FeMoO4Cl (P4/nmm): calculated and measured properties

Lattice constant a. Calculations give 6.723 Å with rVV10. Measurements give 6.685 Å (diffraction).

Lattice constant c. Calculations give 5.34 Å with rVV10. In the lab it is 5.089 Å (diffraction).

Volume. Calculations give 18.73 Å³/atom with DFT-PBE, 16.9 Å³/atom with DFT-r2SCAN, 17.24 Å³/atom with rVV10, 16.15 Å³/atom with r²SCAN+U+rVV10, 16.15 Å³/atom with r²SCAN+rVV10 and 16.96 Å³/atom with r²SCAN+U. In the lab it is 16.24 Å³/atom (diffraction).